First-principles data

r2SCAN gives a random alloy of Ba0.7Sr1.3CuO3 (Immm) a volume of 15.4 Å³ per atom.
r2SCAN predicts that a random alloy of Ge0.976Zr0.024O2 (P42/mnm) has a volume of 9.4 Å³ per atom.
When In2O(PO4) (P-1) is measured, the volume is 12.28 Å³/atom (diffraction). r2SCAN gives In2O(PO4) (P-1) a volume of 12.5 Å³ per atom.
r2SCAN gives the random-alloy phase of SrHf₀.₇₅Ru₀.₂₅O₃ (I4/mcm, No. 140) (remark: The cell didn't keep the structure that is given, since the atoms of one kind of site moved 0.27 Å together, so its values are those of a distorted form) a volume of 13.3 Å³ per atom.
r2SCAN gives Ge1 N3 Y4 (P6₃/mmc, No. 194) a volume of 16.9 Å³ per atom.
r2SCAN+rVV10 gives B1 F6 In1 Sr1 (P1, No. 1) a volume of 16.8 Å³ per atom.
Experiment gives Ba6 Fe25 S27 (Pm-3m) a volume of 18.33 Å³/atom (150 K, diffraction). r2SCAN gives Ba6 Fe25 S27 (P4̄m2, No. 115) a volume of 19.3 Å³ per atom.
r2SCAN gives NiPtIrO6 (P-31c) a volume of 10.6 Å³ per atom.
r2SCAN+rVV10 gives Cl1 In1 S1 (P2₁/c, No. 14) a volume of 24.5 Å³ per atom.
r2SCAN+rVV10 gives the random-alloy phase of Pt₀.₉₄₃Po₀.₀₅₇S₂ (P3̄m1, No. 164) a volume of 19.3 Å³ per atom.
r2SCAN+rVV10 gives the random-alloy phase of GaSe₀.₂₅S₀.₇₅ (P6₃/mmc, No. 194) a volume of 22.4 Å³ per atom.
r2SCAN predicts that the random-alloy phase of Li₀.₂₅Ag₀.₇₅TaO₃ (R3c, No. 161) has a volume of 11.9 Å³ per atom.